r2SCAN+rVV10 run on Ge2SiO6 in P312, trigonal finished: calculated band gap = 2.93 eV
rev-vdW-DF2 run on Zr2Te3I in P3m1, trigonal finished: volume = 30.3 Å³/atom
the Wannier-Mott model (on r2SCAN's masses and permittivity) run on TlBa2NbO6 in Fm-3m, cubic (remark: by the Wannier-Mott model) finished: calculated binding energy of the exciton that the optical gap counts = 0.15 eV
hybrid DFT (HSE06) run on chalcopyrite CuInS2 in I-42d, tetragonal finished: calculated band gap = 1.22 eV [observed: band gap = 1.5 eV (optical absorption and thermoreflectance)]